## monoclinic ScYLa₂Te₄ (P2/m, No. 10)
r2SCAN+rVV10 results
per-atom electron population of the occupied La(5d) states: 2.3
per-atom electron population of the occupied La(4f) states: 0.2
occupied La 4f band center relative to the Fermi level: -1.92 eV
per-atom electron population of the occupied Y(4d) states: 2.2
per-atom electron population of the occupied Sc(3d) states: 1.9
occupied Sc 3d band center relative to the Fermi level: -2.62 eV

## triclinic FeP₃O₉ (P-1, No. 2)
r2SCAN+U results
average volume per atom: 12.2 Å³/atom
observed: FeP3O9 (Cc): volume 12.08 Å³/atom (diffraction)

## tetragonal Ga₂Hf₂Sc (P4/mbm, No. 127)
r2SCAN meta-GGA results
ρλ along the worst axis: 21.0 ×10⁻¹⁶ Ω m²
transport spin polarization Pt: 48 %

## monoclinic Tl₃IBrF (P2₁/m, No. 11)
r2SCAN+rVV10 results
ΔE(VB1–VB2): 0.00 eV

## ZnPdF6 (R-3)
HSE06 hybrid DFT results
calculated band-gap energy: 3.87 eV

## monoclinic Ni₂CaO₄ (C2/c, No. 15)
r2SCAN+U results
compression modulus: 114 GPa

## orthorhombic Al₅Rh₂Sr (Immm, No. 71)
r2SCAN meta-GGA results
color coordinate L*: 79
CIELAB a* (+ red, − green): 3
yellowness (b*): 8
C*: 8

## tetragonal PtMn₂Ta (P4/mmm, No. 123)
r2SCAN meta-GGA results
site-projected magnetic moment of Ta: -0.90 Bohr magnetons
site-projected magnetic moment of Mn: 3.12 Bohr magnetons
site-projected magnetic moment of Pt: 0.09 Bohr magnetons

## monoclinic Nb₂CoO₆ (C2/m, No. 12)
r2SCAN+U results
electron DOS effective mass: 3.1 m₀
conduction band effective density of states Nc at 300 K: 1.4e+20 per cm³
gap to the next-higher conduction band in the same spin channel: 0.04 eV
effective hole mass: 4.6 m₀
valence-band density-of-states effective mass: 3.7 m₀
VB effective density of states at 300 K: 1.8e+20 per cm³

## tetragonal Pd₉TaSc₂ (P4/mmm, No. 123)
r2SCAN meta-GGA results
per-atom electron population of the occupied Sc(3d) states: 1.7
occupied Sc 3d band center relative to the Fermi level: -2.66 eV
per-atom electron population of the occupied Ta(5d) states: 3.6
occupied Ta 5d band center relative to the Fermi level: -3.53 eV
per-atom electron population of the occupied Pd(4d) states: 9.3
occupied Pd 4d band center relative to the Fermi level: -3.12 eV

## Zn2Ga (I4/mmm)
r2SCAN meta-GGA results
formation enthalpy: 0.06 eV per atom

## MgHf2Pd9 (P4/mmm)
r2SCAN meta-GGA results
formation enthalpy: -0.77 eV per atom

## monoclinic Rh₂Mg₃La₇ (Cm, No. 8)
r2SCAN meta-GGA results
formation enthalpy: -0.38 eV per atom

## monoclinic CoMg₂Si₂ (C2/m, No. 12)
r2SCAN meta-GGA results
color coordinate L*: 75
CIELAB a* (+ red, − green): -1
yellowness (b*): -2
C*: 2

## tetragonal SnInRu₂ (P4/mmm, No. 123)
r2SCAN meta-GGA results
dNN(Ru–Sn): 2.74 Å
dNN(Ru–In): 2.80 Å

## triclinic C₁₃H₁₆O₄ (P-1, No. 2)
r2SCAN+rVV10 results
hole effective mass at 2° from the b axis: 1.2 m₀
hole effective mass at 16° from the normal to the bc plane: 12 m₀

## tetragonal Ga₃AgCu₄Y₂ (P-4m2, No. 115)
r2SCAN meta-GGA results
per-atom electron population of the occupied Y(4d) states: 2.0
occupied Y 4d band center relative to the Fermi level: -2.31 eV
per-atom electron population of the occupied Cu(3d) states: 9.7
occupied Cu 3d band center relative to the Fermi level: -3.27 eV
per-atom electron population of the occupied Ag(4d) states: 9.8
occupied Ag 4d band center relative to the Fermi level: -5.29 eV

## Mg5Cu4Ag (P4/mmm)
r2SCAN meta-GGA results
ρλ along the worst axis: 10.4 ×10⁻¹⁶ Ω m²

## Cu12ZnGe3 (P4/mmm)
r2SCAN meta-GGA results
principal EFG component Vzz at the Zn site: 0.58 ×10²¹ V/m²
EFG asymmetry (Zn): 0.00
absolute value of the nuclear quadrupole coupling constant of zinc: 1.72 MHz
frequency of the uppermost Zn NQR line: 0.515 MHz

## tetragonal CuPd₈ (I4/mmm, No. 139)
r2SCAN meta-GGA results
reflectance at 450 nm: 68 %
reflectance at 550 nm: 70 %
reflectance at 633 nm: 73 %
reflectance at 650 nm: 73 %

## tetragonal Ga₂AuLa₃ (P4/mmm, No. 123)
r2SCAN meta-GGA results
reflectance at 450 nm: 57 %
reflectance at 550 nm: 65 %
reflectance at 633 nm: 60 %
reflectance at 650 nm: 62 %

## tetragonal Nb₈Ta (I4/mmm, No. 139)
r2SCAN meta-GGA results
optical absorption per unit volume of a small spherical particle in water between 400 and 700 nm: 13 μm²/μm³
optical absorption per unit volume of a small spherical particle in water between 700 and 1350 nm: 4.6 μm²/μm³

## Ba2Pd4InGa3 (P-4m2)
r2SCAN meta-GGA results
real part of the dielectric constant at a wavelength of 633 nm: -10
ε″(633 nm): 11

## La3RhAl3Si2 (P-62m)
r2SCAN meta-GGA results
average atomic basin volume of lanthanum from Bader analysis: 22.2 Å^3
average atomic basin volume of rhodium from Bader analysis: 29.5 Å^3
average atomic basin volume of aluminum from Bader analysis: 15.1 Å^3
average atomic basin volume of silicon from Bader analysis: 28.9 Å^3

## Cu2Te3 (C2/m)
r2SCAN+rVV10 results
formation enthalpy: 0.00 eV per atom

## TbNaCs₂Br₆ elpasolite
r2SCAN+rVV10 results
ΔE(VB1–VB2): 0.00 eV

## LiMoO2(AsO4) (P21)
r2SCAN meta-GGA results
per-atom electron population of the occupied O(2p) states: 4.8
oxygen 2p band centre (filled states only, valence band top at zero): -2.40 eV

## rhombohedral PbPuB₂O₆ (R-3, No. 148)
r2SCAN meta-GGA results
dNN(B–O): 1.38 Å
dNN(Pu–O): 2.25 Å
dNN(Pb–O): 2.58 Å

## monoclinic TeSe₂ (P2, No. 3)
r2SCAN+rVV10 results
ΔE(VB1–VB2): 0.03 eV

## monoclinic Sn₇Ba₆S₂₀ (C2/c, No. 15)
r2SCAN+rVV10 results
effective mass of holes at an angle of 17° to [10−1]: 1.4 m₀
hole mass along the b-axis: 4.2 m₀
effective mass of holes at an angle of 13° to [101]: 4.8 m₀

## triclinic Fe₄O₅F₃ (P1, No. 1)
r2SCAN meta-GGA results
asymptotic Curie temperature: -988 K

## orthorhombic NiFeB (Ima2, No. 46)
r2SCAN meta-GGA results
dNN(B–B): 2.09 Å
dNN(Ni–B): 2.12 Å
dNN(Fe–B): 2.15 Å